Calculations on orthorhombic YbNiIn<sub>4</sub> [Cmcm, #63] with DFT (r2SCAN) yield an E<sub>form</sub> of -0.4 eV atom⁻¹.

Calculations on Ba2YPaO6 [R-3] with DFT (r2SCAN) yield an E<sub>form</sub> of -3.6 eV atom⁻¹.

With DFT (r2SCAN), we obtain for CuInGeO4 [R3m] an E<sub>form</sub> of -1.3 eV atom⁻¹.

Calculations on Ga4Rb3AsBr12 [I23, #197] with r²SCAN+rVV10 yield an E<sub>form</sub> of -1.3 eV atom⁻¹.

With DFT (r2SCAN), we obtain for hexagonal MgNiAsH [P-6m2, #187] an E<sub>form</sub> of -0.3 eV atom⁻¹.

Calculations on BiTeI [P-3m1] with optB86b-vdW yield an E<sub>form</sub> of -0.4 eV atom⁻¹. When BiTeI (P3m1) is measured, the formation enthalpy is -82.58 kJ/mol, or -0.2853 eV/atom (298 K, EMF data of Aliev and Babanly 2008).

Calculations on 1T-ZrS<sub>2</sub> with DFT (r2SCAN) yield an E<sub>form</sub> of -1.8 eV atom⁻¹. Experimentally, ZrS2 (P-3m1) has a formation enthalpy of -577.4 kJ/mol (hexagonal, 298 K).

Calculations on orthorhombic PdCl<sub>3</sub> [Immm, #71] with r²SCAN+rVV10 yield an E<sub>form</sub> of -0.6 eV atom⁻¹.

With DFT (r2SCAN), we obtain for MgMoB4 [Cmmm] an E<sub>form</sub> of -0.2 eV atom⁻¹.

With r²SCAN+rVV10, we obtain for β-Ga<sub>2</sub>Se<sub>3</sub> an E<sub>form</sub> of -0.7 eV atom⁻¹. As measured, Ga2Se3 (cubic, F-43m) has a formation enthalpy of -408.8 kJ/mol (298 K).

Calculations on BiB3SeS5 [P21/c] with r²SCAN+rVV10 yield an E<sub>form</sub> of -0.4 eV atom⁻¹.

Calculations on tetragonal Zr<sub>5</sub>F<sub>16</sub> [P4/nnc, #126] with DFT (r2SCAN) yield an E<sub>form</sub> of -3.8 eV atom⁻¹.

Calculations on CaLaMg2 [Fm-3m] with DFT (PBEsol) yield an E<sub>form</sub> of -0.1 eV atom⁻¹.

Calculations on rhombohedral Ca<sub>3</sub>PN [R-3c, #167] with r²SCAN+rVV10 yield an E<sub>form</sub> of -1.3 eV atom⁻¹.

With DFT (PBEsol), we obtain for LaIrS6 [R-3] an E<sub>form</sub> of -0.8 eV atom⁻¹.

With DFT (r2SCAN), we obtain for rhombohedral BaPb<sub>2</sub>Bi<sub>2</sub>Sb<sub>2</sub> [R-3m, #166] an E<sub>form</sub> of -0.4 eV atom⁻¹.

Calculations on Na5Sb2H [P4mm] with DFT (PBEsol) yield an E<sub>form</sub> of -0.3 eV atom⁻¹.

With hybrid DFT (HSE06), we obtain for orthorhombic Ra<sub>2</sub>PbF<sub>6</sub> [Imm2, #44] an E<sub>form</sub> of -3.4 eV atom⁻¹.

Calculations on rhombohedral BaGa<sub>2</sub>As<sub>2</sub>O<sub>7</sub> [R-3, #148] with r²SCAN+rVV10 yield an E<sub>form</sub> of -2.0 eV atom⁻¹.

Calculations on monoclinic Sb<sub>5</sub>Te<sub>4</sub> [C2/m, #12] (without spin polarization) with DFT (r2SCAN) yield an E<sub>form</sub> of -0.1 eV atom⁻¹.

Calculations on cubic LiMg<sub>2</sub>Pd [Fm-3m, #225] with DFT (r2SCAN) yield an E<sub>form</sub> of -0.5 eV atom⁻¹.

Calculations on monoclinic VO<sub>2</sub>(OH) [Cc, #9] with r²SCAN+rVV10 yield an E<sub>form</sub> of -2.0 eV atom⁻¹.

Calculations on Bi12SnO20 [I23] with DFT (r2SCAN) yield an E<sub>form</sub> of -1.3 eV atom⁻¹.

Calculations on tetragonal RbIn<sub>4</sub>BrCl<sub>4</sub> [P4, #75] with r²SCAN+rVV10 yield an E<sub>form</sub> of -1.2 eV atom⁻¹.

Calculations on ScAg4 [I4/m] with DFT (r2SCAN) yield an E<sub>form</sub> of -0.2 eV atom⁻¹.

Calculations on cubic Cs<sub>2</sub>LiYH<sub>6</sub> [Fm-3m, #225] with r²SCAN+rVV10 yield an E<sub>form</sub> of -0.4 eV atom⁻¹.

With DFT (r2SCAN), we obtain for Cs2ThO3 [P63/mcm] an E<sub>form</sub> of -2.6 eV atom⁻¹.

Calculations on tetragonal KLiBeF<sub>4</sub> [I-4, #82] with r²SCAN+rVV10 yield an E<sub>form</sub> of -3.3 eV atom⁻¹.

Calculations on antiperovskite Mg3AsN [Pm-3m] with DFT (r2SCAN) yield an E<sub>form</sub> of -0.9 eV atom⁻¹.

With r²SCAN+rVV10, we obtain for monoclinic Zn<sub>12</sub>As<sub>2</sub>S<sub>15</sub> [Cm, #8] an E<sub>form</sub> of -0.8 eV atom⁻¹.

Calculations on RbAgTe [Pnma] with HSE06+D3 yield an E<sub>form</sub> of -0.7 eV atom⁻¹.

Calculations on rhombohedral Y<sub>2</sub>PtTe<sub>2</sub> [R-3m, #166] with r²SCAN+rVV10 yield an E<sub>form</sub> of -1.2 eV atom⁻¹.